Calculated properties

formula & symmetry & experimental value & functional & remark & result \\
\hline
BiHg4Se2Cl5 & P21/c & band gap = 2.53 eV (powder, diffuse reflectance) & HSE & - & calculated smallest direct gap 3.14 eV; calculated band gap including spin-orbit coupling 2.52 eV \\
In3CuSb2Te2 & Cmm2, #35 & - & HSE & - & calculated smallest direct gap 0.57 eV; calculated band gap including spin-orbit coupling 0.42 eV \\
InGd3O6 & Ia-3, #206 & - & HSE & - & calculated smallest direct gap 3.72 eV \\
Th3AsN3 & R-3 & - & HSE & - & calculated smallest direct gap 1.07 eV; calculated band gap including spin-orbit coupling 0.98 eV \\
In2CaO4 & Fd-3m, #227 & In2CaO4 (orthorhombic, Pnma): band gap = 3.88 eV (powder, diffuse reflectance) & HSE & - & calculated smallest direct gap 3.57 eV; calculated band gap including spin-orbit coupling 3.56 eV \\
Ca6GeO8 & Fm-3m, #225 & - & HSE & - & calculated smallest direct gap 4.38 eV \\
SrZrB2O6 & R-3, #148 & - & HSE & - & calculated smallest direct gap 6.49 eV \\
Bi2CeLi3 & P-3m1, #164 & - & r²SCAN+rVV10 & - & calculated smallest direct gap 0.70 eV \\
In2CdGeN4 & I-42m, #121 & - & HSE & - & calculated smallest direct gap 1.15 eV \\
InSbS3 & Pnma, #62 & - & HSE06+D3 & - & calculated smallest direct gap 2.16 eV; calculated band gap including spin-orbit coupling 2.01 eV; mass density 4.92 g/cm3; E_hull (compound itself excluded from the hull) -12 meV/atom \\
Sr4Cu2O7 & C2/m & - & HSE & - & calculated smallest direct gap 2.17 eV; calculated band gap including spin-orbit coupling 2.09 eV \\
Al2CTe & I-42d & - & HSE & - & calculated smallest direct gap 1.40 eV; calculated band gap including spin-orbit coupling 1.26 eV \\
chalcopyrite AgInS2 & I-42d & band gap = 1.9 eV (chalcopyrite), band gap = 1.87 eV (chalcopyrite, direct) & HSE & - & calculated smallest direct gap 1.47 eV; calculated band gap including spin-orbit coupling 1.47 eV \\
Ba3Nb2O18P4 & P-1, #2 & - & HSE & - & calculated smallest direct gap 4.91 eV; calculated band gap including spin-orbit coupling 4.90 eV \\
Zn2SiO4 & R-3, #148 & band gap = 5.4 eV (willemite), density = 4 g/cm³ (willemite, specific gravity) & r²SCANh & - & calculated smallest direct gap 4.48 eV; mass density 4.28 g/cm3; E_hull (compound itself excluded from the hull) -39 meV/atom \\
PrGaO3 & Pnma & - & HSE & 4f levels left out & calculated smallest direct gap 5.67 eV \\